1. hexagonal CdS: DFT-PBEsol V/N 24.7 A^3/atom [experimental value: volume = 25.12 Å³/atom (diffraction)]
2. Cs₃Cu₂I₅ (Pnma), on the r2SCAN+rVV10 structure: B3LYP theoretical band gap 4.20 eV [experimental value: optical gap = 4.1 eV (300 K, lowest peak of the photoluminescence excitation spectrum)]
3. InPS4 (I-4), on the r2SCAN structure: G₀W₀@r²SCAN theoretical direct band gap 4.15 eV [experimental value: band gap = 3.44 eV]
4. UB₄ (P4/mbm): BLYP formation energy from the elements -0.48 eV per atom [experimental value: formation enthalpy = -245.7 kJ/mol, or -0.5093 eV/atom (298 K)]